[r²SCAN+rVV10] MgSc4Te4Se [R3m]: shear modulus = 37 GPa, Young modulus = 95 GPa
[vdW-DF3-opt2] SiTe2 [P63/mmc]: formation energy = 0.22 eV per atom
[r2SCAN meta-GGA] SrZn2Sb2 [P-3m1], (0001) surface: IP = 4.67 eV
[r²SCAN0] K₂HfO₃ [Cmc2₁]: average volume per atom = 20.6 Å^3/atom
[HSE06 hybrid DFT] CdTe2 [Pbca]: computed energy gap = 0.97 eV; vs expt.: CdTe2 (Pa-3): band gap = 1.08 eV (film, indirect gap)
[strained cells' levels (r²SCAN, without spin-orbit coupling)] Bi3ScS6 [R-3]: hole deformation potential Ξh = 1.0 eV
[strained cells' levels (r²SCAN, without spin-orbit coupling)] rock-salt ScN [Fm-3m]: conduction-band deformation potential = 4.9 eV
[r2SCAN meta-GGA] Be2AsN3 [Imm2]: average volume per atom = 8.6 Å^3/atom
[r²SCAN+rVV10] W₂P₄TeSe₃ [Pm]: formation energy = -0.25 eV per atom
[r2SCAN meta-GGA] Pd₁₂O₆BrCl₁₁ [C2]: formation energy = -0.60 eV per atom
[r2SCAN meta-GGA] Au₁₀Ga₂Al₃₃N₃₅ [P3m1]: net magnetization = 0.00 μB per atom
[r2SCAN meta-GGA] NaAu₂Tl [Cmcm], (010)-oriented surface: γ_surf = 0.24 J/m²
[r2SCAN meta-GGA] PtSnO₄ [P2₁2₁2], (100)-oriented surface: γ_surf = 1.77 J/m²
[HSE06 hybrid DFT] K6O2Se [P-31m]: computed smallest direct gap = 1.96 eV
[r2SCAN meta-GGA] NiBeSi [F-43m], (211) surface, no spin: γ_surf = 1.50 J/m²
[HSE06 hybrid DFT] Al₂TiO₅ [Pnma]: computed smallest direct gap = 4.79 eV
[r²SCAN+rVV10] SrAl₂O₄ [C2]: lowest optical phonon frequency ω_opt(Γ) = 76 cm-1, highest Γ-point phonon frequency including LO–TO splitting = 950 cm-1
[HSE06 hybrid DFT] BaZnPF [P4/nmm]: Raman scattering efficiency of the strongest peak above 50 cm⁻¹ (HSE06) = 217.3 10⁻⁹ per cm and steradian, HSE06 Raman efficiency summed over all non-longitudinal modes above 50 cm⁻¹ = 815.0 10⁻⁹ per cm and steradian, area of the dominant Raman line normalised to that of the whole spectrum, from the HSE06 hybrid functional = 27 %, frequency of the highest optical mode at Γ calculated with the HSE06 hybrid functional, neglecting LO–TO splitting = 321 cm-1
[DFT (PBEsol)] MnCoB₂ [Pmn2₁]: shear modulus = 168.1 GPa, Young modulus = 427 GPa
[r²SCANh] Cu₃SiSe₃ [R-3]: computed smallest direct gap = 2.34 eV, computed band-gap energy (incl. SOC) = 2.03 eV, ρ = 5.14 g/cm3, formation energy ΔEcp relative to the most competing phases = 109 meV atom⁻¹
[r²SCAN+rVV10] Si3B4O12 [Fdd2]: computed energy gap = 6.67 eV
[r²SCAN+rVV10] CuAlGe₂P₄ [I-4]: computed energy gap = 1.05 eV
[r²SCAN, of the electrons alone, at long wavelengths] CuB3SeS3 [C2/m]: refractive index = 2.585, refractive index anisotropy (Δn) = 0.286
[r2SCAN meta-GGA] Zn3GaAl4 [R3m]: average volume per atom = 15.5 Å^3/atom